Mg2SiO4 (P-3m1), nickel atom occupying a silicon lattice site, substitution level 1/6 by r²SCAN+rVV10 => calculated max. energy gap near EF 3.217 eV, calculated energy gap between occupied and unoccupied states 0.000 eV [experiment: undoped Mg2SiO4 (Pnma): optical gap = 8.4 eV (optical absorption and reflectivity)]
GdMnO3 (Pnma) by HSE12 (remark: not the ground state) => magnetic moment 2.20 Bohr magnetons per atom
half-Heusler VRuSb(1 1 0) slab (F-43m), film thickness 12.7 Å by DFT-PBEsol => electron affinity (EA) 4.11 eV
LuCuSi (P63/mmc), (11-20) surface, 6.1 Å film by hybrid DFT (HSE06) => average DOS within approximately ±0.2 eV of the Fermi level 0.564 states/eV per atom